{"compound": "AgAlS₂", "space_group": "P3m1, trigonal", "system": "Pb substitutional on Al, 1 in 9", "method": "WC", "remark": "doubtful: it includes the strain energy of another functional's geometry", "substitution energy [eV]": 3.01}
{"compound": "NbSn₃S₇Se", "space_group": "P3m1, trigonal", "system": "As substitutional on Se, 1 in 4", "method": "r2SCAN", "mean density of states in a window of roughly ±0.4 eV centred on E_F [states/eV per atom]": 0.179}
{"compound": "Y₅Ir₂(001) surface", "space_group": "C2/c, monoclinic", "system": "3.5 Å film", "method": "HSE06", "mean density of states in a window of roughly ±0.2 eV centred on E_F [states/eV per atom]": 0.879}
{"compound": "Hg₃STe₂(100) surface", "space_group": "I4̄m2, tetragonal", "system": "6.7 Å film", "method": "HSE06", "calculated smallest direct gap [eV]": 1.141}
{"compound": "BiSb₂GaTe₆", "space_group": "Cm, monoclinic", "method": "r²SCAN+D3(BJ)-ATM", "ΔH_f [eV/atom]": -0.18}
{"compound": "CaYPd₄In₂", "space_group": "P6̄m2, hexagonal", "system": "Sc substitutional on Ca, 1 in 4", "method": "PBEsol", "substitution energy [eV]": -0.26}
{"compound": "Ba₃Ti₂PbO₉", "space_group": "P3̄m1, trigonal", "system": "neutral Pb self-interstitial, 30-atom cell", "method": "r2SCAN", "calculated largest energy gap near the Fermi level [eV]": 2.301, "calculated gap between the highest occupied and lowest unoccupied levels [eV]": 2.301}
{"compound": "Ru₄FeGa₅", "space_group": "P4/mmm, tetragonal", "method": "r2SCAN", "remark": "doubtful", "lowest optical phonon frequency at Γ (imaginary shown as negative) [cm-1]": -112.3}
{"compound": "Ba2V3O9", "space_group": "P21", "system": "Cl substituting for O (site 9 of 9), 1 in 18", "method": "HSE06", "calculated gap between the highest occupied and lowest unoccupied levels [eV]": 2.776, "net spin magnetisation per cell [μ_B]": 3, "maximum atom-resolved spin moment [μ_B]": 1.610}
{"compound": "CaLaNiCu(010) surface", "space_group": "Amm2, orthorhombic", "system": "5.9 Å film", "method": "MS0", "remark": "doubtful: it includes the strain energy of another functional's geometry", "surface formation energy [J m⁻²]": 0.99}
{"compound": "TlCdBr₃", "space_group": "Pnma, orthorhombic", "method": "HSE06", "a-axis lattice constant [angstrom]": 9.688, "cell parameter along the b axis [angstrom]": 4.187, "unit-cell parameter c [angstrom]": 15.62, "ρ_calc [g cm⁻³]": 5.832, "⟨d_NN⟩ [angstrom]": 2.863, "minimum nearest-neighbour distance [angstrom]": 2.688, "measured": "a = 9.379, b = 4.13, c = 15.419 Å (diffraction, on the paper's own axes)"}
{"compound": "Mg₂La₃In(110) surface", "space_group": "P4/mmm, tetragonal", "system": "13.8 Å film", "method": "r²SCAN+SOC", "surface formation energy [J m⁻²]": 0.79}